hybrid DFT (HSE06) predicts that the (100) surface of MgCdSSe [Pmn21] (8.3 Å film) has an electron affinity χ of 3.51 eV.

DFT-PBEsol gives vanadyl molybdate [P4/n] a spin polarisation in the vicinity of the Fermi level of 11.04 % and a maximum local spin moment of 0.179 μ_B. As measured, it has an ordered moment of 0.41 μB (for V, 2 K, neutron powder diffraction).

hybrid DFT (HSE06) predicts that a (110)-oriented Ni₂TaMg surface [P4/mmm] (t_film = 4.3 Å) has a vacuum work function of 4.13 eV.

DFT (r2SCAN) gives La substituting for Y in Mg2YPd4Al [R-3m] (1 in 4) a density of states within about 0.4 eV of the Fermi energy of 0.390 states/eV per atom.

r²SCAN+D3(BJ) gives neutral interstitial O in Sn₂MgO₃ [Pmmn] (24 atoms per supercell) a largest displacement of a host atom of 0.522 angstrom.

DFT (r2SCAN) predicts that a (110)-oriented Mn₂VAs surface [Fm-3m] (t_film = 4.0 Å) (remark: doubtful) has a density of states within about 0.2 eV of the Fermi energy of 0.422 states/eV per atom, a spin polarisation in the vicinity of the Fermi level of -28.83 % and a maximum local spin moment of 3.375 μ_B.

hybrid DFT (HSE06) gives LaYAg2 [Fm-3m] a density of states within about 0.2 eV of the Fermi energy of 0.562 states/eV per atom and an average electron speed at the Fermi level of 4.664 10⁵ m/s.

optB88-vdW gives neutral interstitial Ge in Ge₂Si₉C [Cm] (36-atom supercell, referenced to the pure elements) (remark: doubtful: it includes the strain energy of another functional's geometry) a formation enthalpy of 4.36 eV.

r²SCAN+rVV10 predicts that the (100) surface of Cu2AlBS4 [I-4] (10.1 Å film) has an electron affinity χ of 4.75 eV.

DFT-PBEsol gives a (100)-oriented Mn₂YB₂ surface [I4/mmm] (t_film = 3.4 Å) a net magnetic moment μ of 1.11 μB per atom.

r²SCAN+rVV10 gives lanthanum zirconate [Fd-3m] a calculated largest eigenvalue gap in the neighborhood of the Fermi level of 4.573 eV and a calculated energy of the lowest unoccupied state relative to the highest occupied state of 4.573 eV.

hybrid DFT (HSE06) gives a (110)-oriented Hg₂SnCdSe₄ surface [Pmn2₁] (t_film = 11.4 Å) an electron affinity χ of 3.64 eV.

PET-OMat-S (machine-learned potential) predicts that Cr2MoCo5 [Cmmm] has an E_f of 0.09 eV per atom.

DFT-PBEsol predicts that Co substituting for Mn in Heusler MnFe2Al [Fm-3m] (1 in 8) (remark: not the ground state) has a density of states within about 0.4 eV of the Fermi energy of 1.004 states/eV per atom, a spin polarisation in the vicinity of the Fermi level of 58.90 %, a total magnetic moment per cell of 14.04 μ_B and a maximum local spin moment of 2.181 μ_B.

DFT-PBEsol predicts that substitutional Zn on the Ni site in Cu₂NiMo [P4mm] (substitution level 1/8) has a density of states within about 0.4 eV of the Fermi energy of 0.621 states/eV per atom.

DFT (LDA) predicts that a neutral missing Ag atom in CuAgPS₄ [I-4] (35-atom supercell, referenced to the pure elements) (remark: doubtful: it includes the strain energy of another functional's geometry) has a formation enthalpy of 1.25 eV.

DFT (r2SCAN) gives the (101) surface of NaPoSe2 [I41/amd] (5.3 Å film) (remark: doubtful) a vacuum work function of 4.51 eV.

vdW-DF-cx gives a neutral missing Se atom in a sheet of PdPtTe₃Se (24-atom supercell, referenced to the pure elements) (remark: doubtful: it includes the strain energy of another functional's geometry) a formation enthalpy of 0.77 eV.

DFT-PBEsol predicts that GaCu₂CaGe [Imm2] has a lowest q = 0 optical phonon frequency ν_opt (minus sign if imaginary) of 73.60 cm-1.

hybrid DFT (HSE06) gives substitutional Ge on the Sn site (site 3 of 6) in Sn₂CuAu [P1] (substitution level 1/12) a density of states within about 0.4 eV of the Fermi energy of 0.324 states/eV per atom.

HSE06+D3(BJ) gives Se₃S₅ [P1] (remark: doubtful: it includes the strain energy of another functional's geometry) a ΔH_mix from the C2/c end members Se and S of 30.66 meV/atom.

CHGNet 0.3.0 (machine-learned potential) gives a (100)-oriented CoCdOS surface [P4/nmm] (t_film = 11.2 Å) a surface energy σ of 0.29 J m⁻².

DFT-PBEsol predicts that a (100)-oriented CoIr₈ surface [I4/mmm] (t_film = 16.1 Å) has a mean nearest-neighbour (NN) spacing of 2.616 angstrom, a separation of the film's two opposite outermost atomic planes of 14.58 angstrom and a smallest interatomic separation of 2.534 angstrom.

SevenNet-l3i5 (machine-learned potential) gives the (001) surface of Fe3N2 [Pnma] (5.5 Å film) a surface energy σ of 1.33 J m⁻².

DFT (r2SCAN) predicts that substitutional Ga on the Ge site in Rh₆HfGe₃P [P-6m2] (substitution level 1/9) has a density of states within about 0.4 eV of the Fermi energy of 0.435 states/eV per atom.

MGGAC predicts that the (11-20) surface of NaAcPo2 [R-3m] (9.6 Å film) has an electron affinity χ of 2.61 eV.

DFT-PBEsol predicts that a (11-20) surface slab of In₄P₃As (≈10-Å-thick layer, film plane {110} in the underlying cubic frame, outermost As exchanged for Sb) has a VBM depth below vacuum of 5.02 eV.

hybrid DFT (HSE06) gives Zn substituting for W in CaWO4 [C2/c] (1 in 4) a calculated largest eigenvalue gap in the neighborhood of the Fermi level of 2.998 eV, a calculated energy of the lowest unoccupied state relative to the highest occupied state of 2.998 eV, a total magnetic moment per cell of 4 μ_B and a maximum local spin moment of 0.828 μ_B.

DFT-PBEsol predicts that a neutral C interstitial in Zr3Ta2WC6 [P1] (36-atom cell) has a density of states within about 0.4 eV of the Fermi energy of 0.289 states/eV per atom.

HSE06+D3(BJ) predicts that substitutional Te on the Br site (site 3 of 3) in Sc₂H₂ClBr₃ [P3m1] (substitution level 1/12) (remark: doubtful: it includes the strain energy of another functional's geometry) has a substitutional energy of 3.06 eV.

rVV10 predicts that a sheet of Mg2Al2Se3Te2 [P-3m1] (2 layers) has a VBM depth below vacuum of 5.20 eV.

DFT (r2SCAN) predicts that a (0001)-oriented In₂Au₅Sb₂ surface [P-3m1] (t_film = 13.6 Å) has a vacuum work function of 4.75 eV.